formula & symmetry & case & theory & remark & result & measured \\
\hline
Pd2Si & Pnma & cadmium at the palladium position (4-fold site), on 1 of 16 sublattice sites & DFT-r2SCAN & - & ΔE_sub 2.56 eV & - \\
BaAg2SnS4 & I222 & (001) face, 8.3 Å thick & HSE06@PBE & - & calculated lowest direct bandgap 2.301 eV & - \\
C16 Zr2Ni & - & tantalum at the zirconium position, on 1 of 16 sublattice sites & DFT (LDA) & doubtful: it includes the strain energy of another functional's geometry & ΔE_sub 0.36 eV & - \\
ZrWN2 & P-6m2 & (11-20) face, 3.6 Å thick & BLYP & - & workfunction 2.83 eV & - \\
WSSe & Cm & freestanding sheet, 1 monolayer & optB88-vdW & - & EA 3.81 eV & - \\
Co3Cu & I4/mmm & (100) face, 5.2 Å thick & revPBE & - & workfunction 3.78 eV & - \\
Pb2ZrTiO6 & Amm2 & (010) face, 8.0 Å thick & DFT-PBE & - & surface energy σ 0.59 J m⁻² & - \\
3R-WS2 & R3m & sheet, 3 layers & HSE06@PBE & doubtful & ionization potential 5.20 eV & WS2 (R3m): ionisation energy = 5.74 eV (film, 1 layer) \\